Formula, Symmetry, Functional, Result, measured
CLYC (YLiCs2Cl6), -, r2SCAN+rVV10, maximum zone-center phonon frequency without the nonanalytic correction 290 cm⁻¹; wavenumber of the most intense Raman band in the 120–400 cm⁻¹ region 141 cm⁻¹; scattering efficiency S of the strongest band at Raman shifts from 120 to 400 cm⁻¹ 93.0 10⁻⁹ per cm and steradian; differential Raman cross-section per unit volume summed over all non-LO lines between 120 and 400 cm⁻¹ 135.7 10⁻⁹ per cm and steradian; area of the dominant Raman band in the 120–400 cm⁻¹ window normalised to the whole-spectrum area 67 %, -
Zn2MgLa, #225, DFT (r2SCAN), maximum zone-center phonon frequency without the nonanalytic correction 195 cm⁻¹; min. optical phonon freq. 108 cm⁻¹; frequency ω for in-phase motion of lanthanum and its periodic copies 119 cm⁻¹, -
NbO2F, P21, r2SCAN+rVV10, maximum zone-center phonon frequency without the nonanalytic correction 934 cm⁻¹; wavenumber of the most intense Raman band in the 120–400 cm⁻¹ region 287 cm⁻¹; scattering efficiency S of the strongest band at Raman shifts from 120 to 400 cm⁻¹ 76.9 10⁻⁹ per cm and steradian; differential Raman cross-section per unit volume summed over all non-LO lines between 120 and 400 cm⁻¹ 231.4 10⁻⁹ per cm and steradian; area of the dominant Raman band in the 120–400 cm⁻¹ window normalised to the whole-spectrum area 1 %, -
BiCa4AsI2, #166, DFT (PBEsol), maximum zone-center phonon frequency without the nonanalytic correction 217 cm⁻¹, -
CsIBr2, #166, r2SCAN+rVV10, maximum zone-center phonon frequency without the nonanalytic correction 166 cm⁻¹; wavenumber of the most intense Raman band in the 120–400 cm⁻¹ region 166 cm⁻¹; scattering efficiency S of the strongest band at Raman shifts from 120 to 400 cm⁻¹ 1304.0 10⁻⁹ per cm and steradian; differential Raman cross-section per unit volume summed over all non-LO lines between 120 and 400 cm⁻¹ 1304.0 10⁻⁹ per cm and steradian; area of the dominant Raman band in the 120–400 cm⁻¹ window normalised to the whole-spectrum area 39 %, -
Au3Pt2La, #191, DFT (r2SCAN), maximum zone-center phonon frequency without the nonanalytic correction 209 cm⁻¹; min. optical phonon freq. 33 cm⁻¹; frequency ω for in-phase motion of lanthanum and its periodic copies 67 cm⁻¹, -
PdZr2H2, #139, DFT (r2SCAN), maximum zone-center phonon frequency without the nonanalytic correction 1178 cm⁻¹; min. optical phonon freq. 126 cm⁻¹; frequency ω for in-phase motion of hydrogen and its periodic copies 1117 cm⁻¹, -
Cu2K2Te5, #63, r2SCAN+rVV10, maximum zone-center phonon frequency without the nonanalytic correction 180 cm⁻¹; min. optical phonon freq. 34 cm⁻¹; frequency ω for in-phase motion of potassium and its periodic copies 109 cm⁻¹, -
Ag2PdY2La, #123, DFT (r2SCAN), maximum zone-center phonon frequency without the nonanalytic correction 166 cm⁻¹; min. optical phonon freq. 47 cm⁻¹; frequency ω for in-phase motion of lanthanum and its periodic copies 74 cm⁻¹, -
ZnIrCaH6, #216, DFT (r2SCAN), maximum zone-center phonon frequency without the nonanalytic correction 1913 cm⁻¹; min. optical phonon freq. -24 cm⁻¹, -
Pd2KRb3O4, #5, DFT (r2SCAN), maximum zone-center phonon frequency without the nonanalytic correction 512 cm⁻¹; strongest IR peak wavenumber 442 cm⁻¹; strength of the most intense infrared absorption line normalised to the summed strength of all lines 64 %; band strength A of the most intense infrared absorption 2518 km/mol per formula unit; total IR intensity per unit volume 22.63 km/mol per Å³, -
Pb2(BO3)I, P321, r2SCAN+rVV10, maximum zone-center phonon frequency without the nonanalytic correction 1216 cm⁻¹; wavenumber of the most intense Raman band in the 120–400 cm⁻¹ region 133 cm⁻¹; scattering efficiency S of the strongest band at Raman shifts from 120 to 400 cm⁻¹ 278.2 10⁻⁹ per cm and steradian; differential Raman cross-section per unit volume summed over all non-LO lines between 120 and 400 cm⁻¹ 307.8 10⁻⁹ per cm and steradian; area of the dominant Raman band in the 120–400 cm⁻¹ window normalised to the whole-spectrum area 25 %, -
Zn2Na2AsP, #187, DFT (PBEsol), maximum zone-center phonon frequency without the nonanalytic correction 311 cm⁻¹, -
LiKS, #129, DFT (r2SCAN), maximum zone-center phonon frequency without the nonanalytic correction 408 cm⁻¹; position of the strongest Raman peak 135 cm⁻¹; differential Raman cross-section per unit volume of the most intense peak above 50 cm⁻¹ 32.6 10⁻⁹ per cm and steradian; differential Raman cross-section per unit volume summed over all non-LO lines above 50 cm⁻¹ 77.7 10⁻⁹ per cm and steradian; contribution of the strongest Raman mode to the total peak area above 50 cm⁻¹ (without longitudinal optical modes) 42 %, -
TaBO4, #141, DFT (r2SCAN), maximum zone-center phonon frequency without the nonanalytic correction 1004 cm⁻¹; wavenumber of the most intense Raman band in the 700–1400 cm⁻¹ region 982 cm⁻¹; scattering efficiency S of the strongest band at Raman shifts from 700 to 1400 cm⁻¹ 228.9 10⁻⁹ per cm and steradian; differential Raman cross-section per unit volume summed over all non-LO lines between 700 and 1400 cm⁻¹ 353.1 10⁻⁹ per cm and steradian; area of the dominant Raman band in the 700–1400 cm⁻¹ window normalised to the whole-spectrum area 34 %, -
ZnCaOS, #186, DFT (r2SCAN), maximum zone-center phonon frequency without the nonanalytic correction 620 cm⁻¹; wavenumber of the most intense Raman band in the 120–400 cm⁻¹ region 196 cm⁻¹; scattering efficiency S of the strongest band at Raman shifts from 120 to 400 cm⁻¹ 30.3 10⁻⁹ per cm and steradian; differential Raman cross-section per unit volume summed over all non-LO lines between 120 and 400 cm⁻¹ 115.5 10⁻⁹ per cm and steradian; area of the dominant Raman band in the 120–400 cm⁻¹ window normalised to the whole-spectrum area 14 %, -
AlPS4, #16, r2SCAN+rVV10, maximum zone-center phonon frequency without the nonanalytic correction 600 cm⁻¹; wavenumber of the most intense Raman band in the 120–400 cm⁻¹ region 155 cm⁻¹; scattering efficiency S of the strongest band at Raman shifts from 120 to 400 cm⁻¹ 322.3 10⁻⁹ per cm and steradian; differential Raman cross-section per unit volume summed over all non-LO lines between 120 and 400 cm⁻¹ 674.2 10⁻⁹ per cm and steradian; area of the dominant Raman band in the 120–400 cm⁻¹ window normalised to the whole-spectrum area 23 %, -
cotunnite-type SnCl2, #62, r2SCAN+rVV10, maximum zone-center phonon frequency without the nonanalytic correction 254 cm⁻¹; position of the strongest Raman peak 202 cm⁻¹; differential Raman cross-section per unit volume of the most intense peak above 50 cm⁻¹ 634.0 10⁻⁹ per cm and steradian; differential Raman cross-section per unit volume summed over all non-LO lines above 50 cm⁻¹ 2389.2 10⁻⁹ per cm and steradian; contribution of the strongest Raman mode to the total peak area above 50 cm⁻¹ (without longitudinal optical modes) 27 %, -
TlIO3, #160, r2SCAN+rVV10, maximum zone-center phonon frequency without the nonanalytic correction 738 cm⁻¹; wavenumber of the most intense Raman band in the 120–400 cm⁻¹ region 146 cm⁻¹; scattering efficiency S of the strongest band at Raman shifts from 120 to 400 cm⁻¹ 182.7 10⁻⁹ per cm and steradian; differential Raman cross-section per unit volume summed over all non-LO lines between 120 and 400 cm⁻¹ 346.6 10⁻⁹ per cm and steradian; area of the dominant Raman band in the 120–400 cm⁻¹ window normalised to the whole-spectrum area 5 %, -
K2N3Cl, #166, r2SCAN+rVV10, maximum zone-center phonon frequency without the nonanalytic correction 2168 cm⁻¹; wavenumber of the most intense Raman band in the 120–400 cm⁻¹ region 149 cm⁻¹; scattering efficiency S of the strongest band at Raman shifts from 120 to 400 cm⁻¹ 149.9 10⁻⁹ per cm and steradian; differential Raman cross-section per unit volume summed over all non-LO lines between 120 and 400 cm⁻¹ 150.8 10⁻⁹ per cm and steradian; area of the dominant Raman band in the 120–400 cm⁻¹ window normalised to the whole-spectrum area 19 %, -
SbPO4, P21/m, DFT (r2SCAN), maximum zone-center phonon frequency without the nonanalytic correction 1105 cm⁻¹; wavenumber of the most intense Raman band in the 120–400 cm⁻¹ region 356 cm⁻¹; scattering efficiency S of the strongest band at Raman shifts from 120 to 400 cm⁻¹ 381.4 10⁻⁹ per cm and steradian; differential Raman cross-section per unit volume summed over all non-LO lines between 120 and 400 cm⁻¹ 534.0 10⁻⁹ per cm and steradian; area of the dominant Raman band in the 120–400 cm⁻¹ window normalised to the whole-spectrum area 45 %, "highest zone-centre phonon 1053 cm⁻¹ (monoclinic layered, powder, 300 K, Raman scattering)"
LiNbWO6, R3, DFT (r2SCAN), maximum zone-center phonon frequency without the nonanalytic correction 977 cm⁻¹; wavenumber of the most intense Raman band in the 120–400 cm⁻¹ region 127 cm⁻¹; scattering efficiency S of the strongest band at Raman shifts from 120 to 400 cm⁻¹ 1668.6 10⁻⁹ per cm and steradian; differential Raman cross-section per unit volume summed over all non-LO lines between 120 and 400 cm⁻¹ 6511.8 10⁻⁹ per cm and steradian; area of the dominant Raman band in the 120–400 cm⁻¹ window normalised to the whole-spectrum area 17 %, -
Ta3NiH, P42/mmc, DFT (r2SCAN), maximum zone-center phonon frequency without the nonanalytic correction 1870 cm⁻¹; min. optical phonon freq. 52 cm⁻¹; frequency ω for in-phase motion of hydrogen and its periodic copies 1495 cm⁻¹, -
GaCsS2-mC16, -, DFT (r2SCAN), maximum zone-center phonon frequency without the nonanalytic correction 390 cm⁻¹; wavenumber of the most intense Raman band in the 120–400 cm⁻¹ region 350 cm⁻¹; scattering efficiency S of the strongest band at Raman shifts from 120 to 400 cm⁻¹ 349.5 10⁻⁹ per cm and steradian; differential Raman cross-section per unit volume summed over all non-LO lines between 120 and 400 cm⁻¹ 629.0 10⁻⁹ per cm and steradian; area of the dominant Raman band in the 120–400 cm⁻¹ window normalised to the whole-spectrum area 46 %, -